Compound	Symmetry	System	Functional	Remark	Result	experiment
C1 Mo2 N2 Nb1	Amm2	-	HISS+SOC	-	calculated band gap 0.0 eV	-
O9 Sr3 Ti2 Zr1	P-3m1	-	rigid-ion Morse (force field)	-	bulk modulus 170 GPa	-
Rb1 Se2 V1	I-4m2	-	HSE06	-	formation energy -1.1 eV per atom	-
Ga1 Ge2 Sb1	I-42d	pressure: 6 GPa	r²SCAN	without LO-TO splitting	highest zone-center phonon 309 cm⁻¹	-
C3 Ti4	C2/m	lattice parameters set to V4C3 values	rVV10	-	density of states within about 0.2 eV of the Fermi level 0.318 states/eV per atom	-
pyrite-type SiO2	-	pressure: 6 GPa	PBE0	-	calculated smallest direct gap 7.689 eV	SiO2 (P42/mnm) at ambient pressure: optical gap = 8.75 eV (single crystal, 290 K, optical absorption threshold)
C2 Ge1 Sn1 Ti4	P-6m2	-	r²SCAN	-	density of states within about 0.2 eV of the Fermi level 0.398 states/eV per atom	-
Ca4MgSe5	R-3m	-	HSE12	-	calculated band gap 3.3 eV	-
Mg3 Pd6 Sc2 Zr1	Immm	-	PET-OMAD-S (machine-learned potential)	-	volume 17 Å³ per atom	-
MgZnO2	P4/mmm	at 10 GPa	DD-r2SCANH	-	calculated band gap 4.9 eV	Mg0.5Zn0.5O (alloy): band gap = 4.5 eV (film)
C4 Hf1 Si1 Zr2	P3m1	(11-20) biaxial strain, ε = +0.75%	DD-r2SCANH	-	calculated band gap 1.3 eV	-
Al2 Cu1 Rh2	P3m1	-	r²SCAN	-	resistivity times mean free path, ρλ (along c) 21.38 10⁻¹⁶ Ω m²	-